Simulation summary

UAsTe [I4/mmm]
functional: DFT (PBEsol)
lattice constant a: 4.098 Å
unit cell dimension c: 16.84 Å
ρ_calc: 10.35 g/cc
mean distance to the closest neighbouring atom: 2.945 Å
experiment: a = 4.148, c = 17.256 Å (UGeTe type), density = 9.836 g/cm³ (UGeTe type, X-ray diffraction)

IrSn [R-3m]
functional: DFT (PBEsol)
atomic volume: 17.6 Å3/atom
experiment: IrSn (P63/mmc): volume = 19.05 Å³/atom (diffraction)

V6CrRu [P4/mmm]
functional: SevenNet-0 (machine-learned potential)
remark: without LO-TO splitting
ω_max(Γ): 235 cm^-1

KNbO3 [Amm2], +4.5% shear strain between [001] and [100]
functional: hybrid DFT (HSE06)
remark: doubtful: the cells may differ in a second way, such as a distortion that only some of them made, so their differences needn't come from the stated change
computed energy band gap: 3.70 eV

HfTaSeTe3 [Pm], -2% equibiaxial strain in (001)
functional: r2SCAN+rVV10
maximum distance from Se to its first-shell neighbors: 2.626 Å
strain component in the direction normal to (001): 1.170 %

Co5Ni2Si2Ge2 [P3m1], uniaxially strained by -1% along [11-20]
functional: MACE-MPA-0 (machine-learned potential)
strain energy: 0.587 meV/atom
uniaxial normal stress (compression negative): -1.566 GPa

K3CeSb2S8 [P21/c]
functional: PBEsol+SOC
magnetic moment: 0.07 μ_B/atom

CePt [R-3m]
functional: rSCAN
computed energy band gap: 0.00 eV
experiment: CePt (CrB type, Cmcm): band gap = 0 eV (a metal, no gap)

Pd5Si [C2/m]
functional: PBEsol+DMFT
computed energy band gap: 0.00 eV

Ca2Rh3Zn [R-3m]
functional: SevenNet-0 (machine-learned potential)
atomic volume: 18.4 Å3/atom

CaC2-II [C2/c]
functional: DFT (PBEsol)
atomic volume: 15.5 Å3/atom
experiment: CaC2 (P-1): volume = 16.32 Å³/atom (diffraction)

Pb2ZnO2Cl2 [C2/m], +3% equibiaxial strain in (001)
functional: MGGAC
computed min. direct gap: 2.993 eV

BaSrBi2O6 [Cm]
functional: LAK
50th-percentile optical transition energy: 4.199 eV

Ta3RhFe2Al3 [P-62m], at the lattice parameters of Hf3RhFe2Al3
functional: LDA+SOC
DOS near EF (about ±0.2 eV): 0.665 states/eV per atom
largest atomic spin magnetic moment: 0.184 Bohr magnetons
largest absolute orbital contribution to an atom's magnetic moment: 0.014 Bohr magnetons

Fe2Ni9As [P4/mmm]
functional: DFT-LDA
magnetic moment: 0.83 μ_B/atom

Cs2MoBr5I [I4mm], -2.25% equibiaxial strain in (001)
functional: DFT (PBEsol)
strain component in the direction normal to (001): 2.639 %

Ti2Ag3 [I4/mmm]
functional: AM05
computed energy band gap: 0.00 eV

Sb4TeSe3Cl4 [P3m1], -2.4% equibiaxial strain in (0001)
functional: rVV10
effective mass of electrons: 0.21 m_e

CuAgCdGeSe2Te2 [P1], uniaxially strained by +1% along [010]
functional: DFT (r2SCAN)
atomic volume: 27.4 Å3/atom

Pb4HgSe5 [I4/mmm]
functional: r2SCAN+rVV10
DOS near EF (about ±0.2 eV): 0.051 states/eV per atom

BeZn2Se2Te [P3m1], (10-10) plane strained biaxially by +2.25%, remaining dimensions unchanged
functional: DFT (r2SCAN)
computed min. direct gap: 0.995 eV

Ti8Ni [I4/mmm]
functional: DFT (PBEsol)
atomic volume: 15.6 Å3/atom

V5Ru3 [P4/mmm], +0.75% biaxial strain in the (001) plane
functional: rev-vdW-DF2
DOS near EF (about ±0.2 eV): 1.117 states/eV per atom

Fe8GaP4 [I4/m]
functional: DFT (PBEsol)
atomic volume: 11.6 Å3/atom

PbSb2O6 [P-31m], -4.5% biaxial strain in the (0001) plane, other dimensions held
functional: DFT (PBEsol)
hole effective mass mh* harmonically averaged over directions: 0.608 m_e
strain energy: 71.37 meV/atom
direction-averaged in-plane stress σip (positive for tension): -18.58 GPa

Mg2Y2Rh4SnSi3 [P-1], P-1 order with 42% unlike pairs
functional: rev-vdW-DF2
remark: doubtful: it includes the strain energy of another functional's geometry
ΔE vs. Cm order: -7.662 meV/atom

K2CP2 [I4/mmm]
functional: DFT (PBEsol)
ΔHf: 0.00 eV/atom

Mn4CoGe [Cmmm]
functional: hybrid DFT (HSE06)
DOS near EF (about ±0.2 eV): 0.397 states/eV per atom
spin polarisation near the Fermi level: -30.98 %
largest atomic spin magnetic moment: 4.262 Bohr magnetons

SnGe4SSe4 [R3m]
functional: rev-vdW-DF2
computed energy band gap: 0.36 eV

CrCo5Cu2 [I4/mmm]
functional: MACE-MPA-0 (machine-learned potential)
ΔHf: 0.12 eV/atom

Mo2STe3 [P-3m1], P3m1 chemical order, 14% hetero-pairs
functional: PBE0
remark: doubtful: it includes the strain energy of another functional's geometry
ΔE relative to the P3m1 ordered structure (22% unlike pairs): 4.457 meV/atom

SrBa3Au4 [P3m1]
functional: DFT (PBEsol)
atomic volume: 38.1 Å3/atom